{"compound": "t-hafnium oxide", "system": "at 8 GPa", "experiment": "HfO2 (phase not stated) at ambient pressure: density = 10.108 g/cm³ (X-ray diffraction)", "method": "GGA-PBEsol", "a [Å]": 3.537, "lattice parameter c [Å]": 5.058, "mass per unit volume [g/cm3]": 11.05}
{"compound": "ordered AlP0.5As0.5", "space_group": "P-4m2, No. 115", "system": "+1.2% biaxial strain in the (001) plane", "method": "HSE06@PBE", "computed energy band gap [eV]": 1.96}
{"compound": "ordered Sc0.5In0.5N", "space_group": "R-3m, No. 166", "system": "-2.25% uniaxial strain along [0001], other dimensions held", "method": "HSE03", "computed energy band gap [eV]": 3.01}
{"compound": "PbP", "space_group": "Fm-3m, No. 225", "system": "at 4 GPa", "method": "GGA-PBE", "V/N [Å³/atom]": 23.0}
{"compound": "RbLiS", "space_group": "P6_3/mmc, No. 194", "method": "GGA-PBEsol", "bulk modulus B [GPa]": 28}
{"compound": "NaSb", "space_group": "P6_3/mmc, No. 194", "experiment": "NaSb (P21/c): volume = 29.80 Å³/atom (diffraction)", "method": "PET-OMat-S (machine-learned potential)", "V/N [Å³/atom]": 37.4}
{"compound": "TiSnO4", "space_group": "Pnc2, No. 30", "method": "LDA", "remark": "doubtful", "harmonic mean of the directional hole effective masses [m0]": 2.305}
{"compound": "Hf3Sn3N8", "space_group": "R-3m, No. 166", "system": "+2% biaxial strain in the (11-20) plane", "method": "GGA-PBEsol", "V/N [Å³/atom]": 13.5}
{"compound": "calcite-type gallium borate", "method": "HSE06@PBE", "computed energy band gap [eV]": 6.05}
{"compound": "HgZn5STe5", "space_group": "P3m1", "method": "r²SCAN", "formation energy from the elements [eV/atom]": -0.51}
{"compound": "calcium zirconate", "space_group": "Cm, No. 8", "system": "-2.4% biaxial strain in the (010) plane", "method": "GGA-PBEsol", "computed energy band gap [eV]": 3.11}
{"compound": "Ba2ZrSnO6", "space_group": "P4/mmm, No. 123", "system": "-2.4% biaxial strain in the (001) plane", "method": "GGA-PBEsol", "out-of-plane strain normal to (001) [%]": 1.440}